Calculations on ordered PbZnS1.5Te0.5 (space group P3m1) with WC yield a volume of 27.9 Å3/atom. Calculations on half-Heusler MgPtSb (biaxial ε∥ = -0.5%, (110) plane) with r²SCAN yield a volume of 20.7 Å3/atom. With SOGGA, we obtain for intermetallic Y4AgAl3 (space group Pmmm) a volume of 22.7 Å3/atom. With MACE-MPA-0 (machine-learned potential), we obtain for α-quartz SiO2 (space group P3221) a volume of 13.4 Å3/atom. Measurements on it find a volume of 13.03 Å³/atom (diffraction).